Computed values

Cs8Fe8SnGe15O48 (space group P1) by r2SCAN+U → volume 17.9 Å³ per atom
monoclinic ZnLi$_{4}$TeO$_{6}$ (space group C2) by HSE06 → calculated band gap 4.92 eV
rhombohedral In$_{3}$ZnAs$_{3}$Se (space group R3m) by HSE06 with spin-orbit coupling → excess of the least direct gap over the band gap by HSE06 with spin-orbit coupling 0.00 eV, narrowing of HSE06's band gap by spin-orbit coupling 0.11 eV
tetragonal ReMgYN$_{4}$ (space group P4$_{1}$22) by HSEsol → calculated band gap 2.82 eV
tetragonal ZnHfGe (space group I4/mmm) by r2SCAN → shear modulus 60 GPa, Young's modulus 155 GPa
monoclinic GeSiS$_{3}$ (space group P2$_{1}$/c), (110) surface by r2SCAN → surface energy 0.05 J/m²
tetragonal Sn$_{2}$PtNiTh$_{2}$ (space group P$\bar{4}$m2) by r2SCAN+rVV10 → bulk modulus 114 GPa
orthorhombic Pd$_{3}$Zr$_{25}$Ge$_{12}$ (space group Ama2) by r2SCAN → volume 19.9 Å³ per atom
Cs2ThCl4F2 (space group C2/m) by r2SCAN+rVV10 → calculated band gap 5.66 eV
cubic ordered SrSe$_{0.75}$S$_{0.25}$ (space group Pm$\bar{3}$m) by the study of doping limits (r2SCAN+rVV10, against HSE06's band edges) → p-type doping limit above the valence-band top -0.28 eV, n-type doping limit below the conduction-band bottom -1.39 eV
orthorhombic HgAg$_{48}$S$_{23}$ (space group Amm2), (120) surface by r2SCAN (remark: perhaps lowered by a distortion) → surface energy 0.34 J/m²
orthorhombic Zr$_{3}$Mg$_{2}$N$_{5}$ (space group Cmmm) by r2SCAN → net moment 0.00 μB per atom
Zn2PtO4 (space group Cm), (001) surface by r2SCAN (remark: may be polar) → surface energy 1.62 J/m²
trigonal Hf$_{11}$ScN$_{12}$S$_{6}$ (space group P31m) by r2SCAN → volume 14.2 Å³ per atom
trigonal CuBa$_{2}$ (space group P$\bar{3}$m1) by r2SCAN+rVV10 → energy of formation 0.10 eV per atom
triclinic Si$_{39}$P$_{2}$Se$_{40}$S$_{39}$ (space group P1) by vdW-DF3-opt2 → density 3.15 g/cm³, energy above competing phases 18 meV/atom
HfV26 (space group Im-3m) by r2SCAN → shear modulus 56 GPa, Young's modulus 149 GPa
trigonal MoV$_{4}$TiO$_{9}$ (space group P3) by HSE06 → net moment 0.13 μB per atom
trigonal YGd$_{2}$O$_{3}$ClF$_{2}$ (space group P$\bar{3}$m1), metal: Li by r2SCAN+rVV10 → reduction limit against Li 0.24 V, capacity for Li of the first step of reduction 77 mAh/g
monoclinic TaNiNdCaO$_{6}$ (space group P2$_{1}$) by r2SCAN+U → lowest optical vibration at Γ 84 cm⁻¹
SrCaBiTaO6 (space group P21) by r2SCAN → energy of formation -2.77 eV per atom
LiIr2Sn2Ge2 (space group R-3m) by r2SCAN → net moment 0.00 μB per atom
rhombohedral Al$_{7}$ScO$_{12}$ (space group R3c) by r2SCAN → energy of formation -3.33 eV per atom
tetragonal CaNaOF (space group P4/mmm) by TDDFT on the F centre (PBE0, in an embedded cluster) → mean energy of the F centre's absorption band by TDDFT 4.01 eV, photon energy of the lowest part of the F centre's band by TDDFT 3.70 eV, splitting of the F centre's band by TDDFT 0.95 eV
monoclinic SbTeSe (space group C2/m) by r2SCAN+rVV10 → density 5.93 g/cm³, energy above competing phases 25 meV/atom, cohesive energy 2.84 eV/atom
CuMg2O3 (space group P21/c) by r2SCAN+U+rVV10 → shear modulus 106 GPa, Young's modulus 264 GPa
orthorhombic TcNbTi$_{10}$Pb$_{12}$O$_{36}$ (space group Fmm2) by HSE06 → calculated band gap 1.72 eV
tetragonal EuBa$_{26}$Ge$_{12}$O$_{3}$ (space group I4/m) by r2SCAN (remark: the magnetic order is undecided) → net moment 0.17 μB per atom
NaZrInB (space group P-3m1) by r2SCAN+rVV10 → energy of formation -0.48 eV per atom
trigonal Ir$_{2}$Ti$_{7}$C$_{6}$ (space group P$\bar{3}$m1) by r2SCAN → net moment 0.00 μB per atom
beta-Ga2O3 (space group C2/m) by r2SCAN → hole self-trapping energy 0.68 eV, depth of the self-trapped hole's level 1.84 eV
rhombohedral SrRuO$_{3}$ (SRO) (space group R$\bar{3}$) by r2SCAN → bulk modulus 132 GPa [experiment: SrRuO3 (orthorhombic perovskite, Pnma): bulk modulus 192 GPa (powder, 300 K, high-pressure XRD equation of state)]